Calculated properties

compound & space group & experiment & theory & remark & calculated band gap [eV] \\
\hline
hexagonal ordered W$_{0.75}$Mo$_{0.25}$S$_{2}$ & #187 & W0.75Mo0.25S2 (alloy, P63/mmc): band gap 2.27 eV (1 layer, 300 K, scanning tunnelling spectroscopy) & DFT-HSE06 & - & 1.31 \\
C8H2I3NO4Pb & P31 & - & DFT-HSE06 & - & 3.25 \\
tetragonal La$_{5}$InTe$_{4}$ & #87 & - & DFT-HSE06 & - & 0.00 \\
rhombohedral KErO$_{2}$ & #166 & - & DFT-HSE06 & 4f levels left out & 5.64 \\